CuCo7 (space group P4/mmm), under biaxial strain of -0.5% in the (001) plane
functional: MACE-MPA-0 (machine-learned potential)
mean atomic volume: 11.0 Å3/atom

Bi2Se3 (space group Pnma), external pressure of 1.5 GPa
functional: LDA
remark: doubtful
m_h* (harmonic average over directions): 0.332 m_e
measured: Bi2Se3 (R-3m) at ambient pressure: hole mass 0.25 m_e (density-of-states, from transport)

ordered HfGe0.5Si0.5O4 (space group I-4)
functional: r2SCAN
electron band mass: 1.40 m_e

SnMgO2 (space group P4mm), external pressure of 4 GPa
functional: rev-vdW-DF2
mean atomic volume: 14.7 Å3/atom

rock-salt SnSb (space group Fm-3m), +2.4% biaxial strain in the (001) plane
functional: SevenNet-l3i5 (machine-learned potential)
remark: without LO-TO splitting
highest-frequency Γ mode without LO–TO splitting: 47 cm^-1

SC16 GaAs (space group Pa-3), +1.5% biaxial strain in the (111) plane
functional: Tersoff (force field)
strain energy per atom: -16.83 meV/atom
average in-plane stress (tensile positive): 2.534 GPa

PtCu2 (space group Fm-3m), keeping the PtAl2 lattice
functional: MACE-MPA-0 (machine-learned potential)
Voigt–Reuss–Hill shear modulus: 6.46 GPa
isotropic Young's modulus in the Voigt–Reuss–Hill (VRH) scheme: 18.87 GPa
C11: 91.30 GPa
C12: 75.75 GPa
C44: 5.70 GPa

cubic LaFeO3 (space group Pm-3m)
functional: r2SCAN
average DOS within approximately ±0.2 eV of the Fermi level: 0.297 states/eV per atom
spin polarization near E_F: -33.80 %
largest on-site spin moment: 3.726 μ_B
measured: LaFeO3 (Pnma): ordered moment 3.77 μB (powder, for Fe, time-of-flight neutron diffraction)

Sn3GeO8 (space group Pmm2)
functional: HSE06@PBE
calculated band gap: 2.62 eV

AlB2-type NbB2 (space group P6/mmm)
functional: SCAN
average DOS within approximately ±0.2 eV of the Fermi level: 0.316 states/eV per atom
avg. Fermi velocity v_F: 8.609 10⁵ m/s

Au (space group Fm-3m)
functional: PBEsol
mean atomic volume: 17.0 Å3/atom
measured: volume 16.88 Å³/atom (293 K, diffraction)

ScLuAl2Se6 (space group P21/c)
functional: SevenNet-0 (machine-learned potential)
Voigt–Reuss–Hill shear modulus: 22.46 GPa
isotropic Young's modulus in the Voigt–Reuss–Hill (VRH) scheme: 59.46 GPa
isotropic Poisson ratio (VRH): 0.324
polycrystalline longitudinal elastic wave velocity v_l: 4.054 km/s
transverse sound velocity v_t of the polycrystalline aggregate: 2.070 km/s
Debye temperature from elastic constants: 240.4 K

Cd3Pb2Se4Te (space group Cm)
functional: TPSS
calculated band gap: 1.23 eV

Ga3P2As (space group P3m1)
functional: GFN1-xTB (tight binding)
remark: without LO-TO splitting
highest-frequency Γ mode without LO–TO splitting: 327 cm^-1

Li2BiSbO6 (space group P4/m)
functional: PET-OMat-S (machine-learned potential)
lowest optical phonon frequency at Γ (imaginary shown as negative): -220.7 cm^-1

Hf2TiSe3Te3, nanosheet, biaxial in-plane strain ε = +1%
functional: r2SCAN
average DOS within approximately ±0.2 eV of the Fermi level: 0.159 states/eV per atom

Hf2Si2PI (space group P4mm)
functional: WC
remark: doubtful
average DOS within approximately ±0.2 eV of the Fermi level: 0.188 states/eV per atom

Pb2ZrRuO6 (space group P4mm)
functional: RPBE
average DOS within approximately ±0.2 eV of the Fermi level: 0.282 states/eV per atom
spin polarization near E_F: -68.61 %
largest on-site spin moment: 1.315 μ_B

ordered Hf0.5Zr0.25Ti0.25O2 (space group C222)
functional: PBEsol
longest Ti–neighbour distance in the first coordination sphere: 2.028 Å

KNbS3 (space group R3m)
functional: r2SCAN
mean atomic volume: 23.9 Å3/atom

YGaAl2N4 (space group P-42m)
functional: r2SCAN
mean atomic volume: 12.4 Å3/atom

CoIrCuAl (space group I-4m2)
functional: LDA
net spin moment: 0.35 μB/atom

2H-SiC (space group P63mc), uniaxially strained by -1.5% along [11-20]
functional: PBE+D3
lowest optical phonon frequency at Γ (imaginary shown as negative): 256.6 cm^-1

InF3 (space group R-3c), R32 starting configuration
functional: PBEsol
ΔH_f: -2.50 eV/atom
measured: formation enthalpy -1189.9 kJ/mol (298 K)

RbAu (space group Pm-3m), +2.25% biaxial strain in the (001) plane
functional: PBE
calculated minimum direct band gap: 1.865 eV

B2 TiAl (space group Pm-3m)
functional: AM05
average DOS within approximately ±0.2 eV of the Fermi level: 1.163 states/eV per atom
avg. Fermi velocity v_F: 2.631 10⁵ m/s
total energy with respect to the P-6m2 structure: -21.39 meV/atom

hcp Co
functional: r2SCAN
mean atomic volume: 10.6 Å3/atom
measured: volume 11.07 Å³/atom (diffraction)

Sr2SnO4 (space group I4/mmm), on the lattice of Sr2TiO4
functional: rigid-ion Morse (force field)
lowest optical phonon frequency at Γ (imaginary shown as negative): 105.3 cm^-1

CuInSe2 (space group P-4m2), external pressure of 2 GPa
functional: PBE
lowest optical phonon frequency at Γ (imaginary shown as negative): 47.18 cm^-1

B6N5P (space group P-6m2)
functional: LDA
electron band mass: 0.12 m_e

InCuO (space group Cmme)
functional: TPSS
remark: doubtful
average DOS within approximately ±0.2 eV of the Fermi level: 0.100 states/eV per atom

TaVO5 (space group P21/m)
functional: r2SCAN
mean atomic volume: 12.9 Å3/atom
measured: TaVO5 (Pnma): volume 16.19 Å³/atom (diffraction)